DFT results

Formula & Space group & experiment & Theory & Remark & Volume [Å³ per atom] \\
\hline
TaNbCSe2 & P3m1 & - & r2SCAN+D3(BJ) & - & 17.2 \\
CeScSi & I4/mmm & volume = 24.26 Å³/atom (diffraction) & PBEsol & - & 22.6 \\
Mg3Sc4Rh & P4/mmm & - & PBEsol & - & 21.1 \\
zinc-blende ScN & F-43m & ScN (Fm-3m): volume = 11.39 Å³/atom (diffraction) & r2SCAN & - & 14.5 \\
TaAg2Pt2 & Cm & - & r2SCAN-L & - & 16.6 \\
Sc3Hf3MnTe2 & P-62m & - & MACE-MPA-0 (machine-learned potential) & - & 21.7 \\
SmRh2Si2 & Fmmm & - & PBEsol+U & doubtful: the run may have ended in a false, metastable or unconverged electronic or spin state & 17.1 \\
ordered FrNa0.5Li1.5P & Pm & - & r2SCAN & - & 27.6 \\
KRbSn2S2O & C2/m & - & PBEsol & - & 30.3 \\
AuBi2F12 & P-1 & - & rev-vdW-DF2 & doubtful: a reported test of magnetic order or of stability may not show what is said of it & 14.3 \\
NbMoAs4 & P2/m & - & PBEsol & - & 17.1 \\
ordered ZnSi0.75Ge0.25O3 & R3 & - & r2SCAN & - & 8.6 \\
KInSe & Cmcm & - & MACE-MPA-0 (machine-learned potential) & - & 33.0 \\
TiVZn4 & P4/mmm & - & r2SCAN & - & 14.1 \\
LiYS2 & I41/amd & - & MS0 & - & 20.6 \\
Cd2ZnSSe2 & Cmc21 & - & r2SCAN+D4 & - & 25.1 \\
RbLiWO4 & I-4 & - & MACE-MPA-0 (machine-learned potential) & - & 20.0 \\
MnFe2CoNi2 & P4mm & - & PET-OMat-S (machine-learned potential) & - & 11.0 \\
ordered ZrNi2In0.5Ga0.5 & P-3m1 & - & MACE-MPA-0 (machine-learned potential) & - & 15.5 \\
LaAlS3 & R-3c & - & WC & - & 20.3 \\
Cs2KCr3Te6 & C2/m & - & rMS-RPBEl & - & 32.8 \\
In2BiSb & P-4m2 & - & r2SCAN & - & 36.9 \\
BaAuO2 & P63/mmc & - & r2SCAN & - & 23.3 \\
Y5ScAl4 & P4/mmm & - & PET-MAD-S 1.6 (machine-learned potential) & - & 24.7 \\
NbRuP & Pnma & - & PET-OMat-S (machine-learned potential) & - & 14.3 \\
calcite-type ScBO3 & - & volume = 9.93 Å³/atom (diffraction) & SCAN+rVV10 & - & 10.0 \\
ZrW2MoS8 & Pmm2 & - & GFN1-xTB (tight binding) & doubtful: it relaxed to a cell whose proportions differ from the given one's by over 8% & 18.2 \\
MgCdAgInS4 & Cm & - & r2SCAN & - & 24.3 \\
Hf2TiSi2 & P4/mbm & - & SCAN+rVV10 & - & 16.8 \\
ordered In0.75Al0.125Ga0.125As0.25Sb0.75 & Cm & - & N12 & - & 31.6 \\
Y2Mo2Ge2C & C2/m & - & PBEsol & - & 17.6 \\
Li3AgLu4Te8 & P-3m1 & - & PET-MAD-S 1.6 (machine-learned potential) & - & 27.5 \\